Computed values

Crystal & Symmetry & Case & Method & Remark & Result & measured \\
\hline
Ge3Si3VW2 & #8 & - & AM05 & - & average DOS within approximately ±0.4 eV of the Fermi level 0.300 states/eV per atom & - \\
Al2CoMn & #123 & (110)-oriented surface, 5.9 Å film & PBE & - & work function 4.51 eV & - \\
hcp elemental cadmium & - & - & RPBE & - & volume 24.2 A^3/atom & volume 21.59 Å³/atom (diffraction) \\
InGaAl2N4 & Pm & Ge substituting for Ga, 1 in 4 & PBEsol & - & substitution energy 1.74 eV & - \\
Ta3Ti & #225 & neutral H_i, 32-atom cell & PBE & - & largest atomic shift in the host crystal 0.104 angstrom & - \\
LaY3N4 & Cmmm & neutral La vacancy, 32-atom cell, from the pure elements & PET-OMat-S+D3(BJ) (machine-learned potential) & - & E_form 7.51 eV & - \\
Li2Mg & #63 & (100)-oriented surface, 12.2 Å film & PBE+D3(BJ) & - & average DOS within approximately ±0.2 eV of the Fermi level 0.574 states/eV per atom & - \\
In2Se2Te2Zn & #42 & - & PET-OMat-S (machine-learned potential) & - & volume 32.0 A^3/atom & - \\
TaFeP & Pnma & (010) surface, 7.1 Å film & MACE-MPA-0 (machine-learned potential) & - & γ_surf 2.51 J/m² & - \\
CrO4Re & #215 & N_O, 12.5% N & HSEsol & - & theoretical largest Eg near the Fermi energy 0.557 eV; theoretical energy gap between occupied and unoccupied states 0.557 eV; M_tot per cell 9 μ_B; highest spin moment of any atom 3.257 μ_B & - \\
CNNb2 & #6 & W_Nb (site 5 of 8), 1 in 16 & r²SCAN+rVV10 & doubtful: it includes the strain energy of another functional's geometry & substitution energy 1.92 eV & - \\
tetragonal rutile tin(IV) oxide & - & (100)-oriented surface, 7.2 Å film & LDA & - & IP 8.30 eV & SnO2 (P42/mnm): ionisation energy 7.9 eV (valence band maximum relative to vacuum) \\
anti-Ruddlesden-Popper Sr4Sb2O & I4/mmm & (100) surface, 9.9 Å film & MACE-MPA-0 (machine-learned potential) & - & γ_surf 0.62 J/m² & - \\
4H-metallic silver & #194 & (0001)-oriented surface, 4.8 Å film & PBEsol & doubtful: the k-mesh, or the interpolation on it, may be too coarse & work function 4.65 eV & Ag (phase not stated): work function 4.5 eV (approximate value, before Cs deposition) \\
CdPb3Te4 & #12 & - & PBEsol & - & lattice parameter a 14.80 angstrom; b-axis length 4.485 angstrom; lattice parameter c 7.745 angstrom; crystallographic density Dx 8.156 g/cm³; average nearest-neighbor distance 3.098 angstrom; β (conventional cell) 99.73 degrees & - \\
FeB-type HfSi & Pnma & (100) surface, 10.2 Å film & LDA & doubtful & work function 2.73 eV & - \\
CGe2Si & #156 & - & PBE & - & volume 17.0 A^3/atom & - \\
Al6NbW & #123 & neutral V_Al (next to 8 Al, 2 Nb and 2 W), 32-atom cell & PBEsol & - & average DOS within approximately ±0.4 eV of the Fermi level 0.280 states/eV per atom & - \\
PbGe3STe2Se & Pm & - & PBE & doubtful: it includes the strain energy of another functional's geometry & formation enthalpy -0.20 eV/atom & - \\
HSi3 & - & 2D sheet, with Cl for the outermost H & HSE06 & - & electron affinity (EA) 4.54 eV & - \\
KNaO3Te & #143 & - & PBEsol & doubtful: the cell and its end members may not have kept one structure & ΔH_mix relative to K2TeO3 (P-3) and Na2TeO3 (P-3) 16.99 meV/atom & - \\
2H-WTe2 & P63/mmc & - & LDA (VWN) & - & CBM effective mass 0.42 mₑ & - \\
B2MgO6Sr2 & #12 & (100)-oriented surface, 4.0 Å film & MACE-MPA-0+D3(BJ) (machine-learned potential) & - & γ_surf 1.31 J/m² & - \\
spherocobaltite (cobaltous carbonate) & - & B_C, 12.5% B & PBEsol & not the ground state & theoretical energy gap between occupied and unoccupied states 0.000 eV & - \\